Simulation summary

When Mo_Si in K2NiF4-type C2S (1 in 5) is calculated with PBEsol+DMFT, the maximum long-time d-shell magnetic moment in the paramagnetic phase is 1.762 μB and the highest instantaneous on-site magnetic moment of the d electrons is 2.130 μB. We ran DFT (r2SCAN) on a (100)-oriented orthorhombic CuPdMg3 surface (space group Cmcm, no. 63) (6.7 Å film) and found that its specific surface energy is 1.05 J/m². We ran DFT (r2SCAN) on CoNi2Cu (space group P4/mmm) and found that its volume per atom is 10.8 Å³/atom. When P substituting for Ge (site 2 of 5) in Sn2Ge5 (space group P-1) (1 in 20) is calculated with optB86b-vdW, the average DOS within approximately ±0.4 eV of the Fermi level is 0.159 states/eV per atom. When trigonal RuNb2 (space group P-3m1, no. 164) is calculated with DFT (r2SCAN), the average DOS within approximately ±0.4 eV of the Fermi level is 0.527 states/eV per atom. We ran HISS on monoclinic AuMnO3 (space group P2_1/m, no. 11) (remark: not the ground state; doubtful) and found that its harmonic mean of the directional hole effective masses is 2.514 m_e. When monoclinic KCrO2 (potassium chromite) (space group C2/m, no. 12) is calculated with LDA+U, the maximum atom-resolved spin moment is 2.840 μB. We ran hybrid DFT (HSE06) on P substituting for O (site 2 of 4) in KB2TaO6 (space group Pmn21) (1 in 24) and found that its calculated ε(lowest unoccupied) − ε(highest occupied) is 1.753 eV, its total magnetization of the cell is 1 μB and its maximum atom-resolved spin moment is 0.524 μB. When a (100)-oriented orthorhombic Sc3SeS2 surface (space group Immm, no. 71) (7.4 Å film) is calculated with r²SCAN+SOC, the work function Φ is 3.06 eV. We ran MN15 on chalcopyrite cadmium germanium diarsenide and found that its calculated width of the largest electronic gap close to EF is 1.668 eV and its calculated ε(lowest unoccupied) − ε(highest occupied) is 1.668 eV. When CdGeAs2 (I-42d) is measured, the band gap is 0.56 eV (295 K, infrared transmission). We ran DFT-PBEsol on a (100)-oriented tetragonal Ga2Au2Y surface (space group I4/mmm, no. 139) (6.0 Å film) and found that its specific surface energy is 1.27 J/m². We ran DFT-PBEsol on BaSrIr2O6 (space group P3m1) (remark: doubtful: two programs disagree under PBEsol) and found that its optical extinction coefficient at a wavelength of 193 nm is 1.276.